Comparing methods with experiment: lattice constant c

Ba2FeGe2O7 (P-421m): calculated: r²SCAN 5.482 Å; PBE+U 5.566 Å | measured: 5.496 Å (melilite type, X-ray diffraction)
Gd3MnAlS7 (P63): calculated: PBE+U 6.164 Å | measured: 6.12 Å
LaAuAl3 (I4mm): calculated: GGA-PBE 10.94 Å; GGA-PBEsol 10.85 Å; r²SCAN 10.88 Å | measured: 10.845 Å (295 K)
KZnSb (P63/mmc): calculated: r²SCAN 10.57 Å; HSE06 10.66 Å | measured: 10.5 Å
Nd2SbO2 (I4/mmm): calculated: GGA-PBE 13.71 Å | measured: 13.555 Å (single crystal, 293 K, single-crystal X-ray diffraction)
Mo6AgS8 (R-3): calculated: GGA-PBE 10.83 Å | measured: 10.832 Å (rhombohedral Chevrel phase); 10.82 Å (powder, diffraction); 10.83 Å (rhombohedral, hexagonal axes)
BaLi2SnSe4 (I-42m): calculated: GGA-PBE 8.693 Å | measured: 8.45 Å (tetragonal)
SrCo2Al9 (P6/mmm): calculated: r²SCAN 3.896 Å; GGA-PBE 3.911 Å | measured: 3.916 Å (powder XRD); 3.96 Å (single crystal, X-ray diffraction)
LiCdVF6 (P-31c): calculated: PBE+U 9.727 Å | measured: 9.52 Å (LiCaAlF6 type)
KTmSe2 (R-3m): calculated: GGA-PBEsol 22.57 Å | measured: 22.749 Å (295 K, powder XRD)
PaC2 (I4/mmm): calculated: r²SCAN 6.095 Å | measured: 6.11 Å (tetragonal)
Li2CuP (P63/mmc): calculated: GGA-PBEsol 7.69 Å; r²SCAN 7.728 Å | measured: 7.709 Å (150 K, diffraction)
BaPt (P63/mmc): calculated: r²SCAN 5.462 Å; GGA-PBEsol 5.397 Å | measured: 5.42 Å (293 K, diffraction)
Nb3Cl8 (P-3m1): calculated: PBE+D3(BJ) 12.14 Å | measured: 12.268 Å (hexagonal)
Rb3NaBe2F8 (P-3m1): calculated: r²SCAN 7.452 Å | measured: 7.556 Å (diffraction)
SmNiB4 (I4/mmm): calculated: GGA-PBE 8.586 Å | measured: 8.601 Å (298 K)